Task: estimate the rev-vdW-DF2 result for PbGeO2 [P4/nmm].
Answer: c11 82.72 GPa, c12 82.81 GPa, c13 13.46 GPa, c33 30.55 GPa and c44 19.68 GPa

Q: What does AM05 give for Cu4Mn4PAs3 [Amm2] (remark: not the ground state)?
A: The net spin moment is 0.91 μB per atom.

Task: estimate the PBE result for AgCuAl2 [P-6m2] (-0.5% biaxial strain in the (0001) plane).
Answer: density of states within about 0.2 eV of the Fermi energy 0.244 states/eV per atom, strain energy 0.430 meV/atom and mean biaxial stress (tension positive) -1.046 GPa

Q: What does r²SCAN+D3(BJ) give for Mo₃WSeTe₇ [Pm, No. 6] (+1.6% equibiaxial strain in (001))?
A: The lattice parameter a is 6.340 Å, the unit-cell parameter b is 3.523 Å, the cell parameter along the c axis is 13.66 Å, the ρ is 7.862 g/cc, the average nearest-neighbor distance is 2.715 Å and the shortest bond length from Te to its first coordination sphere is 2.698 Å.

Task: estimate the LDA result for 4H-zinc monosulfide [P6₃mc, No. 186] (P63mc starting geometry (form 2)).
Answer: calculated minimum direct band gap 1.933 eV
Experimentally, ZnS (P63mc) has a band gap of 3.85 eV (4H).

Task: estimate the MACE-MPA-0 (machine-learned potential) result for ZnCdO₂ [P-6m2, No. 187].
Answer: bulk modulus 117 GPa

Task: estimate the PET-OMat-S (machine-learned potential) result for CSiO4 [I41md] (-2.4% uniaxial strain along [110]).
Answer: strain energy 1.906 meV/atom and σ (uniaxial, tension positive) -2.502 GPa

Task: estimate the PBEsol result for Al₆NbW [C2/m, No. 12].
Answer: heat of formation -0.27 eV per atom

Task: estimate the PBEsol result for HfSnS4 [P-3m1].
Answer: electron effective mass 0.42 m₀

Q: What does LDA give for AlCu [P-6m2] (on the lattice of TiCu)?
A: The density of states within about 0.2 eV of the Fermi energy is 0.280 states/eV per atom and the Fermi-surface average of v_F is 9.646 10⁵ m/s.

Task: estimate the mBJ result for NaCrSe2 [C2/m] (remark: not the ground state).
Answer: hole eff. mass (directional harmonic avg.) 0.537 m₀ and largest on-site spin moment 2.760 μB
In the lab, NaCrSe2 (R-3m) shows an ordered moment of 2.36 μB (for Cr, powder neutron diffraction).

Q: What does HSE06@PBE give for SnSi3O8 [P3] (-3% biaxial strain in the (0001) plane)?
A: The calculated band gap is 5.33 eV.

Q: What does PBE give for TaNbVN3 [P3m1] (+1.2% biaxial strain in the (0001) plane)?
A: The V/N is 10.4 Å³/atom.

Q: What does PBE give for ZnCuNiTi [P4mm, No. 99]?
A: The V/N is 13.5 Å³/atom.

Task: estimate the PBEsol result for AlIn₃Sc₃N₇ [Cm, No. 8] (+3% equibiaxial strain in (001)).
Answer: calculated band gap 1.26 eV

Q: What does PET-OMat-S+D3(BJ) (machine-learned potential) give for a nanosheet of ZrHfS₂Se₂ (remark: without LO-TO splitting)?
A: The highest optical phonon frequency at Γ is 306 cm⁻¹.

Task: estimate the PET-OMat-S+D3(BJ) (machine-learned potential) result for trigonal Te [P3121] (at 1.5 GPa).
Answer: minimum optical phonon frequency ω_min at the Γ point (imaginary modes negative) 73.61 cm⁻¹

Task: estimate the CHGNet 0.3.0 (machine-learned potential) result for pre-perovskite lead(II) titanate (+1% equibiaxial strain in (001)).
Answer: V/N 15.7 Å³/atom
Measurements on unstrained PbTiO3 (I4/m) find a volume of 14.65 Å³/atom (293 K, diffraction).

Task: estimate the PBEsol result for SrAl2HfO6 [I-42m].
Answer: heat of formation -3.07 eV per atom

Q: What does PBEsol give for cubic monostrontium ruthenate (at p = 7.5 GPa) (remark: doubtful)?
A: The density of states within about 0.2 eV of the Fermi energy is 0.682 states/eV per atom.

Task: estimate the PBEsol result for Ga₂InAgC₂ [P-3m1, No. 164] (at p = 3 GPa).
Answer: density of states within about 0.2 eV of the Fermi energy 0.264 states/eV per atom

Q: What does PET-MAD-S 1.6 (machine-learned potential) give for alpha-Sn [Fd-3m]?
A: The V/N is 35.6 Å³/atom.
When it is measured, the volume is 34.19 Å³/atom (diffraction).

Task: estimate the HSE06@PBE result for ZnMgTe₂ [R3m, No. 160].
Answer: calculated minimum direct band gap 2.173 eV

Q: What does PBEsol give for Al₄Ni₂CoCu [Pmmm, No. 47] (-1% axial strain in the [010] direction)?
A: The density of states within about 0.2 eV of the Fermi energy is 0.463 states/eV per atom, the strain energy is 0.486 meV/atom and the σ (uniaxial, tension positive) is -1.126 GPa.